Calculated properties

SG4 predicts that a film, in (001) orientation, of PdAu2Cu2Zn2 (≈12-Å-thick layer, indices in the ordered crystal's lattice basis) has a workfunction of 4.48 eV.

HSE06 hybrid DFT gives fluorine incorporated on the oxygen sublattice (FO) (4-fold site) in Na4MoN2O2 in #2 (1 in every 8 substituted) a lattice parameter a of 5.829 Å, a b-axis length of 5.868 Å, a unit-cell parameter c of 8.927 Å, a mean separation between the doped site and its nearest neighbour (NN) of 2.170 Å and a per-atom volume change ΔV/V_0 of 0.934 %.

r2SCAN meta-GGA predicts that ruthenium incorporated on the iron sublattice (RuFe) (next to 1 B, 4 Fe, 1 Nb and 4 Ta) in TaNbFe2B2 in #38 (1 in every 10 substituted) has a lattice parameter a of 3.077 Å, a b-axis length of 3.224 Å, a unit-cell parameter c of 14.02 Å, a mean distance between the dopant and its 10 nearest neighbours of 2.655 Å and a per-atom volume change ΔV/V_0 of 0.817 %.

DFT (PBEsol) gives neutral antisite iridium on the titanium sublattice (IrTi) (next to 5 Ir and 7 Ti) in Ti4Ir3 in #176 (28-atom simulation cell, Ti-rich chemical potentials) a defect formation enthalpy ΔH_f of 1.44 eV.

HSE06 hybrid DFT predicts that europium incorporated on the barium sublattice (EuBa) in Ba4As in #87 (1 in every 20 substituted) has a spin polarization near E_F of 0.95 %, a net spin magnetization integrated over the cell of 7.195 μ_B and a largest atomic spin magnetic moment of 7.054 μ_B.

DFT (PBEsol) gives K substituting for Na in NaAuO2 in P21/m (1 in 8) a lattice parameter a of 3.717 Å, a b-axis length of 5.899 Å, a unit-cell parameter c of 5.944 Å, a mean distance between the dopant and its 6 nearest neighbours of 2.657 Å and a per-atom volume change ΔV/V_0 of 4.146 %.

r2SCAN+rVV10 gives phosphorus incorporated on the oxygen sublattice (PO) (3-fold site) in ZnMn2SnO6 in #146 (1 in every 24 substituted) a calculated energy gap between occupied and unoccupied states of 0.000 eV.

rev-vdW-DF2 gives Sn2S3Se in #8 a ΔH_f of -0.46 eV atom⁻¹.

r2SCAN+D4 gives CdZnO2 in #122 a calculated maximum bandgap in the neighbourhood of the Fermi energy of 0.347 eV and a calculated energy gap between occupied and unoccupied states of 0.347 eV.

DFT (PBEsol) predicts that a neutral In vacancy in PdAu2In in I-4m2 (32-atom cell) has a DOS within ~0.4 eV of E_F of 0.334 states/eV per atom.

SevenNet-0 (machine-learned potential) gives Co6BSiGe in P-6 (remark: doubtful: it relaxed to a cell whose proportions differ from the given one's by over 8%) an isotropic aggregate V_S of 2.981 km s⁻¹ and a Debye temperature Θ_D from the average sound velocity of 455.9 K.

DFT (PBEsol) gives NdIr2Ge2 in #129 a calculated bandgap of 0.00 eV.

HISS predicts that oxygen incorporated on the nitrogen sublattice (ON) (site 2 of 4) in Hf3Zr5N8 in #2 (1 in every 16 substituted) has a DOS within ~0.4 eV of E_F of 0.254 states/eV per atom.

HSE06+D3(BJ) predicts that selenium incorporated on the sulfur sublattice (SeS) (site 6 of 8) in Hf2ZrTaS8 in #8 (1 in every 16 substituted) has a DOS within ~0.4 eV of E_F of 0.212 states/eV per atom.

r2SCAN meta-GGA gives a neutral antimony self-interstitial (Sb_i) in SrPdSb in #194 (24-atom cell, μ_i = μ_i(pure element)) (remark: doubtful) a defect formation enthalpy ΔH_f of 0.93 eV.

HSE06 hybrid DFT gives Br substituting for O in Fe2O3 in R-3c (1 in 24) (remark: doubtful: the cells may be in different spin or electronic states, so their differences needn't come from the stated change) a net spin magnetization integrated over the cell of 55 μ_B.

B1WC predicts that carbon incorporated on the oxygen sublattice (C_O) in scheelite LuVO4 (1 in every 16 substituted) (remark: doubtful: differences from other cells or methods may come from unequal k-meshes, smearings or other settings) has a largest atomic spin magnetic moment of 0.700 μ_B.

r2SCAN meta-GGA predicts that Y substituting for Ti in tetragonal SrTiO3 in I4/mcm (1 in 8) (remark: doubtful: the moment doesn't fit the electron count, so bands are partly filled on this k-mesh) has a calculated maximum bandgap in the neighbourhood of the Fermi energy of 2.315 eV and a calculated energy gap between occupied and unoccupied states of 0.000 eV. Measurements on undoped SrTiO3 (perovskite, I4/mcm) find a band gap of 3.26 eV (single crystal, 3 K, optical absorption).

HSE06 hybrid DFT predicts that the (11-20) surface of NaHgF3 in R3c (8.8 Å film) has an ionization potential of 8.34 eV.

r2SCAN meta-GGA predicts that the (100) surface of WVO4 in #113 (thickness t = 9.4 Å) has a γ_surf of 1.27 J/m².

r2SCAN+SOC predicts that the (001) surface of WRh2 in #141 (thickness t = 17.2 Å) has a DOS within ~0.2 eV of E_F of 0.702 states/eV per atom.

PET-OMAD-S (machine-learned potential) gives AgInBi in #71 a cell volume per atom of 24.1 Å^3/atom.

DFT (PBEsol) gives Zn3Hg2Se2Te3 in Imm2 a ΔH_f of -0.36 eV atom⁻¹.

DFT (PBEsol) predicts that magnesium incorporated on the calcium sublattice (MgCa) in SrCaAuN in #11 (1 in every 8 substituted) has an energy of substitution of 0.49 eV.

r2SCAN meta-GGA gives a neutral missing cadmium atom (VCd) (site 3 of 3) in CdSnO2 in #6 (24-atom cell, μ_i = μ_i(pure element)) (remark: doubtful: it includes the strain energy of another functional's geometry) a defect formation enthalpy ΔH_f of 1.01 eV.

r2SCAN+SOC gives a neutral Pt vacancy (site 4 of 7) in Ru5Pt7 in Cm (36-atom cell, Pt-rich) (remark: doubtful: it includes the strain energy of another functional's geometry) a defect formation enthalpy ΔH_f of 1.59 eV.

DFT-LDA predicts that a neutral oxygen interstitial defect (O_i) in Heusler ZrAu2In (32-atom cell, μ_i = μ_i(pure element)) (remark: doubtful: it includes the strain energy of another functional's geometry) has a defect formation enthalpy ΔH_f of -2.00 eV.

HISS gives niobium incorporated on the iron sublattice (NbFe) (next to 4 Al and 4 Fe) in D03 Fe3Al (1 in every 24 substituted) a DOS within ~0.4 eV of E_F of 0.222 states/eV per atom, a spin polarization near E_F of -10.49 %, a net spin magnetization integrated over the cell of 59.84 μ_B and a largest atomic spin magnetic moment of 3.159 μ_B.

HSE06 hybrid DFT predicts that Bi2Se3 in #167 has a ΔH_f of -0.33 eV atom⁻¹. Experiment gives Bi2Se3 (R-3m) a formation enthalpy of -145.5 kJ/mol (298.15 K).

GW (G₀W₀@r2SCAN) gives TeO2 in #26 a median photon energy of the optical transitions of 7.888 eV.

SevenNet-0 (machine-learned potential) predicts that the (100) surface of CaAg2SiSe4 in #23 (thickness t = 7.0 Å) (remark: doubtful: the cells may differ in a second way, such as a distortion that only some of them made, so their differences needn't come from the stated change) has a γ_surf of 0.14 J/m².

DFT (PBEsol) gives the (100) surface of K2CdSnS4 in C2 (17.7 Å film) an electron affinity of 3.95 eV.